At the PBEsol level, BaPtAl (space group P6̄m2, no. 187) shows a volume of 26.6 Å³/atom.

According to MACE-MPA-0 (machine-learned potential), NbWMo₃ (space group Fmm2, no. 42) (under biaxial strain of -1% in the (001) plane) has a volume of 16.0 Å³/atom.

As measured, TaPbSe2 (P-6m2) has a volume of 23.96 Å³/atom (diffraction). According to PW91, TaPbSe₂ (space group P6̄m2, no. 187) has a volume of 24.9 Å³/atom.

In the lab, unstrained TiPt3 (Pm-3m) shows a volume of 14.80 Å³/atom (diffraction). According to PET-OMat-S (machine-learned potential), L12 TiPt₃ (space group Pm3̄m, no. 221) (under biaxial strain of -0.5% in the (110) plane) has a volume of 15.3 Å³/atom.

When unstrained VC (Fm-3m) is measured, the volume is 9.14 Å³/atom (diffraction). At the GFN1-xTB (tight binding) level, B1 VC (under biaxial strain of -2% in the (001) plane) shows a volume of 8.6 Å³/atom.

As measured, BN (F-43m) at ambient pressure has a volume of 5.91 Å³/atom (diffraction). According to WC, BN (space group F4̄3m, no. 216) (under 3 GPa) has a volume of 5.8 Å³/atom.

According to PET-OMat-S (machine-learned potential), Zr₈C₃N₅ (space group C2/m, no. 12) (ordered, space group C2/m, 54% unlike pairs) has a volume of 12.5 Å³/atom.

According to PBEsol, Sc₂AlInN₄ (space group Cm, no. 8) has a volume of 10.8 Å³/atom.

According to PBE+D3(BJ), TiSnTe4 (space group P3m1) (at 1.5 GPa) has a volume of 27.2 Å³/atom.

In experiments on YAlO3 (P63/mmc), the volume is 12.34 Å³/atom (diffraction). At the r²SCAN level, YAlO₃ (space group R3̄c, no. 167) shows a volume of 10.1 Å³/atom.

According to PBEsol+U, Mg₃Zn₃S₅Se (space group P3m1, no. 156) has a volume of 21.1 Å³/atom.

In the lab, unstrained PbFCl (P4/nmm) shows a volume of 20.32 Å³/atom (diffraction). According to CHGNet 0.3.0 (machine-learned potential), matlockite (PbFCl) (under biaxial strain of -2.25% in the (001) plane) has a volume of 21.0 Å³/atom.

At the PBE level, SbGa₇PAs₇ (space group Cm, no. 8) shows a volume of 24.1 Å³/atom.

According to PBE, Sn₂GeTe₃ (space group P3̄m1, no. 164) (under uniaxial strain of +1.2% in the [11̄00] direction) has a volume of 31.7 Å³/atom.

At the PBE level, In₆GeS (space group P6̄m2, no. 187) shows a volume of 31.9 Å³/atom.

According to MACE-MPA-0 (machine-learned potential), Co₂PdPtCu₄ (space group P4mm, no. 99) (under biaxial strain of -0.75% in the (001) plane) has a volume of 12.7 Å³/atom.

At the r²SCAN level, YAl₅N₆ (space group P3̄m1, no. 164) (under 4 GPa) shows a volume of 9.1 Å³/atom.

According to PET-OMAD-S (machine-learned potential), Ti₂WAl₅ (space group Pmm2, no. 25) has a volume of 15.3 Å³/atom.

At the PBE level, BaCaMn₂O₆ (space group P4/mmm, no. 123) (remark: not the ground state) shows a volume of 11.4 Å³/atom.

Experiment gives Cs2O (R-3m) at ambient pressure a volume of 33.10 Å³/atom (diffraction). According to PET-OMat-S (machine-learned potential), anti-CdCl2-type Cs2O (space group R-3m) (at 2 GPa) has a volume of 31.3 Å³/atom.

According to LDA, Cd₂HgSe₃ (space group P3m1, no. 156) has a volume of 27.7 Å³/atom.

Experimentally, CuAlO2 (P63/mmc) has a volume of 9.99 Å³/atom (diffraction). According to PBEsol, 2H-CuAlO₂ (space group P6₃/mmc, no. 194) has a volume of 10.0 Å³/atom.

According to r²SCAN, CoPdSi4 (space group R-3m) (-1% uniaxial strain along [0001]) has a volume of 14.0 Å³/atom.

As measured, CuSe (P63/mmc) has a volume of 19.31 Å³/atom (diffraction). At the LDA level, CuSe (space group P4/nmm, no. 129) shows a volume of 17.3 Å³/atom.

According to PET-OMat-S (machine-learned potential), Al2GaP3 (space group Cm) has a volume of 20.9 Å³/atom.

According to PBEsol, ErTiC₄ (space group Pmmm, no. 47) has a volume of 9.2 Å³/atom.

In experiments on unstrained In6PtGe2O9 (Fm-3m), the volume is 14.14 Å³/atom (293 K, diffraction). At the SevenNet-l3i5 (machine-learned potential) level, In₆PtGe₂O₉ (space group Fm3̄m, no. 225) (under biaxial strain of +1% in the (001) plane) shows a volume of 15.0 Å³/atom.

At the PBEsol level, Mn₂SSe (space group P6̄m2, no. 187) shows a volume of 15.9 Å³/atom.

When unstrained K2Se (Fm-3m) is measured, the volume is 37.69 Å³/atom (diffraction). According to LDA, antifluorite K₂Se (space group Fm3̄m, no. 225) (under biaxial strain of +1.5% in the (001) plane) has a volume of 35.4 Å³/atom.

When ZrC (Fm-3m) is measured, the volume is 12.98 Å³/atom (298 K, diffraction). At the PBE level, cubic ZrC shows a volume of 13.1 Å³/atom.

When unstrained KMgF3 (Pm-3m) is measured, the volume is 12.70 Å³/atom (diffraction). At the PBE+D4 level, perovskite KMgF3 (space group Pm-3m) (+3% uniaxial strain along [110]) shows a volume of 13.6 Å³/atom.

At the Stillinger-Weber (force field) level, CdZnTe2 (space group P-4m2) shows a volume of 31.1 Å³/atom.